ordered CsCl0.5Br0.5 (space group P4/mmm) was studied in PBEsol+D3(BJ), where its mean electron effective mass equals 0.51 electron masses.
ordered Hf0.4Zr0.6O2 (space group R-3m) (-3% uniaxial deformation along [0001], cell otherwise fixed) was studied in PET-MAD-S 1.6 (machine-learned potential), where its energy relative to the unstrained cell equals 11.96 meV/atom and its uniaxial stress, positive in tension equals -12.21 GPa.
ilmenite-type zinc tin trioxide (space group R-3) ((0001) in-plane biaxial strain of +3%) was studied in GLLB-SC, where its theoretical smallest direct gap equals 3.066 eV. As measured, unstrained ZnSnO3 (R-3) has a band gap of 3.7 eV (powder, optical absorption).
Within vdW-DF-C09, AgNi3Al4 (space group P4/mmm) (remark: doubtful: it includes the strain energy of another functional's geometry) is found to have a formation energy of -0.5 eV per atom.
LiFePO4 (lithium ferrophosphate) (space group Fdd2) was studied in PET-OMat-S (machine-learned potential), where its energy relative to the Pnma structure equals 49.00 meV/atom.
Within GGA-PBE, ordered Hf0.75Ti0.25O2 (space group I-42m) (P = 16 GPa) is found to have a theoretical band gap of 3.5 eV.
Zr2GeSiO8 (space group I-4) was studied in MACE-MPA-0+D3(BJ) (machine-learned potential), where its volume equals 10 Å³ per atom.
Within GGA-PBE, TaNbSe5 (space group Cm) (+3% uniaxial strain along [001]) is found to have an energy relative to the unstrained cell of 0.717 meV/atom and a uniaxial stress, positive in tension of 0.433 GPa.
Within vdW-DF-cx, Ba2SnPbO6 (space group P4/mmm) is found to have a formation energy of -2.1 eV per atom.
Within r²SCAN, a two-dimensional crystal of InSe (indium(II) selenide) (+3% equibiaxial in-plane strain) is found to have an energy relative to the unstrained cell of 10.70 meV/atom and a mean in-plane stress, positive in tension of 0.978 N/m.
Rb2PbPBr (space group Cmmm) was studied in SCAN, where its volume equals 39 Å³ per atom.
Within MACE-MPA-0+D3(BJ) (machine-learned potential), Al2InGaSe6 (space group P-6m2) is found to have a volume of 24 Å³ per atom.
C11b Cr2Al (uniaxial strain ∥ [110]: -1%) was studied in GGA-PBEsol, where its density of states within about 0.2 eV of the Fermi level equals 0.846 states/eV per atom, its mean Fermi velocity equals 2.733 10⁵ m/s, its energy relative to the unstrained cell equals 1.219 meV/atom and its uniaxial stress, positive in tension equals -3.246 GPa.
Within PBE0@PBE, ordered In0.5Ga0.5Se (space group R3m) ((0001) in-plane biaxial strain of -1.6%) is found to have a theoretical band gap of 1.8 eV.
PbGe9 (space group Imm2) (-4.5% uniaxial strain along [100]) was studied in GGA-PBE, where its longest distance from Pb to its first shell of neighbours equals 2.735 Å and its mean transverse strain equals 1.068 %.
Within GGA-PBEsol, TcO3 (technetium(VI) oxide) (space group Pm-3m) is found to have a volume of 13 Å³ per atom.
cubic perovskite BZO (uniaxial strain ∥ [110]: -0.8%) was studied in GGA-PBEsol, where its energy relative to the unstrained cell equals 0.747 meV/atom and its uniaxial stress, positive in tension equals -1.901 GPa.
TiMo (space group Cmmm) was studied in revTPSS, where its density of states at the Fermi level equals 1.195 states/eV per atom and its mean Fermi velocity equals 4.392 10⁵ m/s.
Within GGA-PBEsol, a sheet of GeSe is found to have a mean in-plane Young's modulus of the sheet of 47.06 N/m.
B20 iron monosilicide (uniaxial strain ∥ [001]: -2%) was studied in GGA-PBE, where its energy relative to the unstrained cell equals 4.657 meV/atom and its uniaxial stress, positive in tension equals -6.840 GPa.
Within GGA-PBE, VZrS2Se2 (space group P-3m1) ((0001) in-plane biaxial strain of -1.5%) is found to have a density of states within about 0.2 eV of the Fermi level of 0.411 states/eV per atom, a spin polarisation near the Fermi level of 57.28 % and a largest spin moment on one atom of 1.260 μB.
CdAl2SnO6 (space group P-3m1) was studied in MACE-MPA-0+D3(BJ) (machine-learned potential), where its elastic constant C44 equals 65.49 GPa and its Poisson's ratio (Hill average) equals 0.315.
Au4AgIn2Sn (space group Pmm2) (-0.75% uniaxial strain along [100]) was studied in r²SCAN, where its density of states within about 0.2 eV of the Fermi level equals 0.319 states/eV per atom, its energy relative to the unstrained cell equals 0.179 meV/atom and its uniaxial stress, positive in tension equals -0.279 GPa.
Within PET-OMat-S (machine-learned potential), NbNi9Zn2 (space group P4/mmm) is found to have a volume of 12 Å³ per atom.